Simulation summary

PBE+D3 run on SnVRh2 in I4/mmm finished: volume = 14.9 Å³/atom [experiment: volume = 15.04 Å³/atom (diffraction)]
BEEF-vdW run on B2 GaRh finished: volume = 14.2 Å³/atom [experiment: volume = 13.55 Å³/atom (diffraction)]
PET-OMATPES (a learned potential that was trained on r2SCAN), at its own relaxed structure and not DFT's run on orthorhombic sodium tetrafluoroborate finished: volume = 11.3 Å³/atom [experiment: volume = 12.11 Å³/atom (diffraction)]
MS2 run on NdB6 (neodymium hexaboride) in Pm-3m finished: volume = 9.9 Å³/atom [experiment: volume = 10.05 Å³/atom (diffraction)]
r2SCAN+D4 run on wulfenite (PbMoO4) in I41/a finished: volume = 15.0 Å³/atom [experiment: volume = 14.88 Å³/atom (diffraction)]
optB88-vdW run on lacunar spinel V4AlS8 in F-43m finished: volume = 17.6 Å³/atom
PET-OMATPES (a learned potential that was trained on r2SCAN), at its own relaxed structure and not DFT's run on SrO2 (strontium peroxide) in I4/mmm finished: volume = 14.0 Å³/atom [experiment: volume = 13.76 Å³/atom (diffraction)]
B3LYP run on cubic scandium oxide in Ia-3 finished: volume = 12.1 Å³/atom [experiment: volume = 11.89 Å³/atom (296 K, diffraction)]